Computed values

La2WO6 in P-3; r2SCAN+U; atomic volume 13.7 Å3/atom [measured: La2WO6 (Pmn21): volume 15.04 Å³/atom (298 K, diffraction)]
ScFe2Rh4Hg2H in I4/mmm; r2SCAN; enthalpy of formation -0.31 eV/atom
Ba2Y3Ge4 in Pnma; r2SCAN; atomic volume 28.0 Å3/atom
K5SbSe4 in Cmc21; HSE06+D3; magnetic moment per atom 0.00 μ_B/atom
anti-Ruddlesden-Popper Ca4Sb2O; r2SCAN+rVV10; theoretical E_gap 1.23 eV
Be7H12F2 in P32; HSE06; theoretical E_gap 7.25 eV
Mg3SiTe in P63mc, (10-10) face; r2SCAN+rVV10; surface energy γ 0.65 J m⁻²
HfGeO4 in P2/c; r2SCAN; atomic volume 10.3 Å3/atom [measured: HfGeO4 (I41/a): volume 10.34 Å³/atom (diffraction)]
Cs2Li3WAs3Se in Pc, neutral Se vacancy, Se-rich; r2SCAN; ΔEf 3.82 eV
BaLuHO2 in P31; r2SCAN+U ΔSCF, scaled to measurement; predicted lowest Ce³⁺ 4f → 5d excitation energy 2.03 eV
NaB3C2N2 in P-6; r2SCAN; atomic volume 11.3 Å3/atom
2H-MoTe2 in P63/mmc; evGW0; theoretical E_gap 1.08 eV [measured: band gap 1.0 eV (2H)]